Simulation summary

crystal & space group & system & functional & mean atomic volume [Å³ per atom] & experimental value \\
\hline
TaHfLuO$_6$ & Pc & - & r2SCAN & 11.7 & - \\
potassium sulphate (K$_2$SO$_4$) & P$\bar{3}$m1 & - & PBE & 17.1 & K2SO4 (Pnma): volume = 15.50 Å³/atom (diffraction) \\
manganese tribromide (MnBr$_3$) & R$\bar{3}$c & - & r2SCAN+U & 27.1 & - \\
cesium fluorosulfate (CsSO$_3$F) & Cc & - & HSE06 & 19.8 & - \\
Ni$_2$Cs$_4$O$_5$ & C2/m & - & r2SCAN & 24.2 & - \\
Mn$_2$Li$_3$O$_5$ & P$\bar{1}$ & - & r2SCAN+U & 8.6 & - \\
Ca2Be7N6 & R3 & - & r2SCAN & 8.7 & - \\
GaAgSiS$_4$ & I222 & - & HSEsol & 22.7 & - \\
BiNa$_6$H$_2$Br & Fm$\bar{3}$m & - & r2SCAN+rVV10 & 20.9 & - \\
Tm$_2$Ba$_3$S$_6$ & R$\bar{3}$c & - & HSE06 & 27.2 & - \\
germanium(II) chloride (GeCl$_2$) & Fdd2 & - & rev-vdW-DF2 & 27.1 & - \\
GdSb$_2$ & Cmce & - & r2SCAN+rVV10 & 27.9 & - \\
BaRbCl$_3$ & Pnma & - & PBE & 34.7 & - \\
L10 GaFeNi$_2$ & I4/mmm & - & r2SCAN & 11.7 & - \\
Mg3NF3 & Pm-3m & - & r2SCAN+rVV10 & 10.5 & volume = 10.71 Å³/atom (diffraction) \\
AlBeNi$_4$ & P4/mmm & - & r2SCAN & 10.2 & - \\
copper antimony disulfide (CuSbS$_2$) & Pnma & - & PBE & 23.6 & volume = 20.70 Å³/atom (diffraction) \\
Pt$_5$TaSc$_2$ & P4/mmm & - & PBE & 16.6 & - \\
V$_2$HfLi$_2$O$_5$ & P$\bar{1}$ & - & r2SCAN & 9.7 & - \\
InLiP2Sr & I-4m2, No. 119 & - & HSE06 & 21.8 & - \\
SrCa2CdPb2 & P-3m1 & - & r2SCAN & 30.5 & - \\
Mo$_2$NiO$_6$ & P2$_1$2$_1$2 & - & HSE06 & 10.7 & - \\
ReTaO$_6$ & R$\bar{3}$ & - & r2SCAN & 13.3 & - \\
MoLa$_2$O$_4$F & I4/m & spin-paired calculation & PBE & 15.3 & - \\
CaFeH4 & Cmcm & - & PBEsol & 8.0 & - \\
Ga$_2$BeS$_4$ & I$\bar{4}$ & - & r2SCAN+rVV10 & 18.9 & - \\
CrCeF$_6$ & I4/m & - & r2SCAN & 18.0 & - \\
lead metagermanate (PbGeO$_3$) & P2/c & - & r2SCAN & 16.3 & volume = 15.95 Å³/atom (diffraction) \\
SnPd$_2$Gd & Fm$\bar{3}$m & - & PBE & 20.1 & - \\
FeSr$_2$O$_3$Cl & P4/nmm & - & r2SCAN & 15.8 & volume = 15.72 Å³/atom (diffraction) \\
magnesium pyroborate (Mg$_2$B$_2$O$_5$) & P$\bar{1}$ & - & PBE0 & 9.5 & volume = 9.57 Å³/atom (diffraction) \\
ZnCu$_3$NiLa & P$\bar{6}$m2 & - & r2SCAN & 15.6 & - \\